DFT results

rh-In2O3, (11-20) surface, 11.0 Å film
functional: DFT (r2SCAN)
calculated smallest direct gap: 1.059 eV
experiment: bulk In2O3 (cubic bixbyite, Ia-3): band gap = 2.7 eV (single crystal, photoemission)

Hf3SSe2Te3 in R3, rhombohedral
functional: HSE06+D3(BJ)
calculated smallest direct gap: 1.270 eV